DFT results

1. MoO2(HPO4)·H2O (P2_1/m, monoclinic): r2SCAN+D4 ρ 2.90 g/cc, decomposition energy ΔEd (compound minus competing phases) -5 meV atom⁻¹
2. Li3VO4 (Pmn2_1, orthorhombic): an optimally tuned hybrid (PBE-based) min. direct gap minus Eg (optimally tuned hybrid DFT) 0.07 eV, tuned percentage of short-range HF exchange 25.7 %, spread of the Wannier function used for tuning 0.99 Å²
3. Sr4N2Se (Cmcm): r2SCAN magnetization M 0.00 Bohr magnetons per atom
4. Cs4AuSbCl10 (P4/mmm, tetragonal): r2SCAN+rVV10 ρ 3.77 g/cc, decomposition energy ΔEd (compound minus competing phases) 18 meV atom⁻¹, cohesive energy (E_coh) 3.07 eV per atom
5. Y2PtSn (I4_1md, tetragonal), treated as non-magnetic: r2SCAN ρ 8.17 g/cc, cohesive energy (E_coh) 5.36 eV per atom, total density of states (TDOS) at EF 0.494 per eV per atom
6. tetragonal double perovskite Cs2AgAuCl6: PBE ρ 4.05 g/cc, cohesive energy (E_coh) 2.70 eV per atom
7. CsAuHg (Cmcm, orthorhombic): r2SCAN+rVV10 magnetization M 0.00 Bohr magnetons per atom
8. (PHF2)(PF3) (P1): r2SCAN+D4 computed electronic band gap 4.22 eV
9. orthorhombic perovskite SrZrO3 (Pnma, orthorhombic): DD-r2SCANH with spin-orbit coupling DD-r²SCANH direct–fundamental gap difference Eg,dir − Eg 0.03 eV
10. HfV2Ga4 (I4/mmm, tetragonal): r2SCAN shear elastic modulus 97 GPa, Young modulus 238 GPa
11. AgTaO3 (R-3c, rhombohedral): r2SCANh computed direct band gap 3.26 eV, computed E_gap with SO coupling 3.12 eV, ρ 9.29 g/cc, decomposition energy ΔEd (compound minus competing phases) -6 meV atom⁻¹; vs measured: AgTaO3 (perovskite type): density 9.244 g/cm³ (X-ray cell volume)
12. ThSnBr6 (P-6): r2SCAN+rVV10 formation energy from the elements -1.53 eV per atom
13. (C3N3Cl3)(CCl4)3 (R3m, rhombohedral): r2SCAN+D4 magnetization M 0.00 Bohr magnetons per atom
14. Ti6Os7P5 (P-6, hexagonal): r2SCAN volume 14.1 Å³/atom
15. NdTe2Se (Cmcm, orthorhombic): optB86b-vdW volume 29.0 Å³/atom; vs measured: volume 28.31 Å³/atom (diffraction)
16. TiBeGe (P63/mmc): r2SCAN incompressibility 133 GPa
17. LiLa2RhO6 (P2_1/c, monoclinic): r2SCAN ρ 6.61 g/cc, decomposition energy ΔEd (compound minus competing phases) -28 meV atom⁻¹, cohesive energy (E_coh) 5.73 eV per atom, total density of states (TDOS) at EF 0.11 per eV per atom
18. SrSnN2 (I-42d, tetragonal): PBE formation energy from the elements -0.31 eV per atom
19. UOs3B2 (P6/mmm): r2SCAN ρ 17.45 g/cc, decomposition energy ΔEd (compound minus competing phases) -39 meV atom⁻¹, cohesive energy (E_coh) 7.44 eV per atom, total density of states (TDOS) at EF 0.40 per eV per atom
20. HfAs (P63/mmc): PBE computed electronic band gap 0.00 eV
21. Pd4As2Se7 (P1, triclinic): HSE06 computed electronic band gap 1.67 eV
22. Rh2MnSi (R-3m, rhombohedral): r2SCAN volume 13.3 Å³/atom
23. HgTaOF4 (C2, monoclinic): r2SCAN+rVV10 magnetization M 0.00 Bohr magnetons per atom
24. NaNiCoF6 (Cm, monoclinic): r2SCAN+U formation energy from the elements -2.39 eV per atom